Simulation summary

[PBEsol] Sb (Cmmm, orthorhombic): volume = 28.8 Å³/atom; vs experiment: Sb (R-3m): volume 30.14 Å³/atom (diffraction)